compound & symmetry & case & theory & average volume per atom [Å3/atom] & observed \\
\hline
T2-MgAl2C2 & P-3m1 & - & rSCAN & 11.3 & volume 11.49 Å³/atom (298 K, diffraction) \\
Ni1 Ru1 Si4 & R$\bar{3}$m & under 2.5 GPa & MACE-MPA-0 (machine-learned potential) & 14.1 & - \\
ordered Hf$_{0.75}$Zr$_{0.25}$O$_{2}$ & Amm2 & uniaxial [001] strain of -1% & MACE-MPA-0 (machine-learned potential) & 11.3 & - \\
As1 Co1 Rh1 & P$\bar{6}$2m & - & DFT (PBEsol) & 13.4 & As1 Co1 Rh1 (Pnma): volume 12.99 Å³/atom (diffraction) \\